DFT results

Hf2NbGe (space group P4/mmm), Hf_Ge^{×} defect, 32 atoms/cell | r²SCAN | electronic density of states near the Fermi level (within about 0.4 eV): 0.734 states/eV per atom
LiNbIrAl(110) slab (space group F-43m), 6.5 Å thin film | HSE | computed band gap Eg: 0.00 eV
K2Pt (space group Fm-3m), (110) surface, 10.6 Å film | HSE | computed band gap Eg: 2.00 eV
Nb3Co2Cu (space group P4/mmm) | HSE | electronic density of states near the Fermi level (within about 0.4 eV): 0.721 states/eV per atom
La4Ni3O8 (space group I4/mmm) | DFT-LDA | total spin magnetic moment of the cell: 2.203 μ_B | max. atomic spin moment ms: 0.360 μ_B
Ru2SnPb3 (space group Fmm2) | GGA-PBEsol | formation energy per atom: 0.15 eV atom⁻¹
Ti3CN2 (space group Cmcm), (110) surface, 8.0 Å film | r²SCAN | workfunction: 3.62 eV
ordered PtSe1.5Te0.5 (space group C2/m) | r²SCAN+rVV10 | cell length a: 12.34 Å | b lattice parameter: 3.821 Å | unit-cell parameter c: 12.33 Å | theoretical density: 9.537 g/cm^3 | ⟨dNN⟩: 2.545 Å | interaxial angle β in the conventional cell: 115.2 °
HfSe3 (space group P21/m), 2D sheet, thickness 1 layer | rVV10 | ionization potential (IP): 5.43 eV
CsFeF4 (space group Pbcm), Ba_Cs defect, site fraction 1/4 | GGA-PBEsol (remark: not the ground state) | substitutional energy: -3.23 eV
SnGe4Si (space group P1) | SCAN | electronic density of states near the Fermi level (within about 0.4 eV): 0.041 states/eV per atom
B3 BeTe | HSE | computed width of the largest electronic gap close to EF: 2.759 eV | computed HOMO-LUMO gap: 2.759 eV [observed: band gap 2.8 eV (indirect)]
InN, Ag_In defect, site fraction 1/18 | r²SCAN | substitutional energy: 4.57 eV
Sc2RuCo (space group P4/mmm) | r²SCAN-L (remark: doubtful: it includes the strain energy of another functional's geometry) | formation energy per atom: -0.45 eV atom⁻¹
ordered Mg0.5Cd0.25Zn0.25Te (space group Cm) | MACE-MPA-0 (machine-learned potential) | atomic volume: 34.0 Å³ per atom
ordered Hf0.6Ti0.4C (space group C2/m), Ag_Ti defect, site fraction 1/6 | r²SCAN | electronic density of states near the Fermi level (within about 0.4 eV): 0.226 states/eV per atom
fergusonite LaNbO4(110) slab, 9.8 Å thin film | GGA-PBEsol | computed band gap Eg: 3.54 eV [observed: bulk LaNbO4 (monoclinic fergusonite, C2/c): band gap 4.35 eV (powder, UV-vis diffuse reflectance)]
NiCu2Zn3 (space group P4/mmm) | DFT-LDA | electronic density of states near the Fermi level (within about 0.4 eV): 0.321 states/eV per atom
La3CoGa3Ge2 (space group P-62m) | r²SCAN | cell length a: 7.286 Å | unit-cell parameter c: 4.331 Å | theoretical density: 6.924 g/cm^3 | ⟨dNN⟩: 2.805 Å | minimum interatomic distance: 2.680 Å
Pb3SnSe4(110) slab (space group P4/mmm), 9.1 Å thin film | GGA-PBEsol (remark: doubtful) | E_surf: 0.25 J/m^2
Cd5SSe4 (space group I-4), neutral Cu interstitial, 30-atom cell, from the pure elements | r²SCAN+D3(BJ)-ATM (remark: doubtful: it includes the strain energy of another functional's geometry) | ΔEf: 2.01 eV
Co2MoSi3 (space group R3m), Sb_Si defect (site 1 of 3), site fraction 1/12 | r²SCAN+rVV10 | substitutional energy: 1.85 eV
HfPdSi (space group Pnma), Pd_i^{×} defect, 24 atoms per supercell, pure elements as reference | HSE (remark: doubtful: it includes the strain energy of another functional's geometry) | ΔEf: 4.28 eV
Ba2IrPt3Ge4 (space group P-4m2), v_Pt^{×} defect (4-fold site), 30 atoms/cell | HSE | electronic density of states near the Fermi level (within about 0.4 eV): 0.393 states/eV per atom
Pb3CdS2Se2 (space group R-3m), (11-20) surface, 4.2 Å film | GGA-PBEsol | EA: 3.23 eV
Y5Te, (110)-oriented film, t ≈ 13 Å, outermost Y atoms replaced with Lu | r²SCAN | electronic density of states near the Fermi level (within about 0.2 eV): 1.283 states/eV per atom
skippenite (Bi2Se2Te) (space group R-3m), Ge substituting for Se, 1 in 14 | rVV10 | substitutional energy: 1.74 eV
Co2ZnSi (space group Fm-3m) | GGA-PBEsol (remark: without LO-TO splitting) | top zone-centre optical mode: 311 cm⁻¹
LaMn4Al8 (space group C2/m) | HSE (remark: not the ground state) | electronic density of states near the Fermi level (within about 0.4 eV): 0.339 states/eV per atom | spin polarisation of the electronic states near the Fermi level: -35.14 % | max. atomic spin moment ms: 3.936 μ_B
CaMgAg4Au (space group I-4m2) | GGA-PBEsol | atomic volume: 19.1 Å³ per atom
AgIn5, (010)-oriented film, ca. 13 Å thick | HSE | computed band gap Eg: 0.00 eV
pyrite-type GeN2 (space group Pa-3), (110) surface, 6.6 Å film | r²SCAN | ⟨dNN⟩: 1.569 Å | vertical distance between the film's topmost and bottommost nuclei: 6.314 Å | minimum interatomic distance: 1.231 Å